With B3LYP, we obtain for Zn8In7AlP8S8 in R3m, rhombohedral a computed bandgap of 1.93 eV.

With HSE06, we obtain for La3AgSiS7 in P6_3, hexagonal a computed bandgap of 2.77 eV.

With r2SCAN+rVV10, we obtain for KCaAsTe3 in P21/c a computed bandgap of 0.98 eV.

With HSE06, we obtain for CaBiO3 in P2_1/c, monoclinic a computed bandgap of 1.58 eV.

Calculations on Zr3N4 (trizirconium tetranitride) in Pnma, orthorhombic with HSE06 yield a computed bandgap of 0.65 eV. As measured, it has a band gap of 1.8 eV (optical absorption).

With r2SCAN+U, we obtain for CuNbO3F in P-1, triclinic a computed bandgap of 2.54 eV.

With r²SCAN, we obtain for MoCr2C in Cmcm a computed bandgap of 0.00 eV.

Calculations on Rb3Au3I8 in C2/c, monoclinic with HSE06 yield a computed bandgap of 1.32 eV.

With DD-RSH-CAM with spin-orbit coupling, we obtain for ThOS (thorium oxide sulfide) in P4/nmm, tetragonal a computed bandgap of 2.17 eV. Measurements on it find a band gap of 2.22 eV (single crystal, single-crystal optical absorption).

Calculations on KAlSb4 in Pnma, orthorhombic (start: r²SCAN) with GW (G0W0@r2SCAN) yield a computed bandgap of 0.88 eV.

With r2SCANh, we obtain for SnNb2Si(PO4)6 in R3 a computed bandgap of 4.68 eV.

With DD-RSH-CAM with spin-orbit coupling, we obtain for chalcopyrite magnesium silicon arsenide a computed bandgap of 1.83 eV. Experiment gives it a band gap of 1.83 eV.

Calculations on N3S3F3 (thiazyl fluoride trimer) in R-3, rhombohedral with HSE06+D3 yield a computed bandgap of 5.61 eV.

Calculations on Ba7CaLa16Cu4Pt4O40 in P1 with r2SCAN+U yield a computed bandgap of 1.68 eV.

With r²SCAN, we obtain for Ti3B3N in Cmcm, orthorhombic a computed bandgap of 0.00 eV.

Calculations on pyrochlore Y2Ge2O7 in Fd-3m with an optimally tuned hybrid with spin-orbit coupling yield a computed bandgap of 5.98 eV.

Calculations on chalcopyrite silver indium disulfide in I-42d, tetragonal with QSGW yield a computed bandgap of 2.05 eV. Experiment gives it a band gap of 1.9 eV (chalcopyrite, direct, at unspecified low temperature, electroreflectance).

With HSE06, we obtain for Ruddlesden-Popper distrontium titanate in I4/mmm, tetragonal a computed bandgap of 3.52 eV. In the lab, Sr2TiO4 (I4/mmm) shows a band gap of 3.52 eV (powder, 295 K, diffuse reflectance).

With r²SCAN, we obtain for KBiGeTe3 in P3m1 a computed bandgap of 1.24 eV.

With DD-r2SCANH with spin-orbit coupling, we obtain for NaLaS2 (sodium lanthanum disulfide) in I4_1/amd, tetragonal a computed bandgap of 3.87 eV.

Calculations on Ba2Sb2O7 in P-1, triclinic with HSE06 yield a computed bandgap of 3.42 eV.

With HSE06, we obtain for Mg2GaCr3S8 in R-3m, rhombohedral a computed bandgap of 2.37 eV.

Calculations on tetragonal perovskite barium titanium oxide with DD-r2SCANH with spin-orbit coupling yield a computed bandgap of 3.77 eV. When it is measured, the band gap is 3.2 eV (tetragonal).

Calculations on AgCuZnGeTe4 in I-4, tetragonal with HSE06 yield a computed bandgap of 0.42 eV.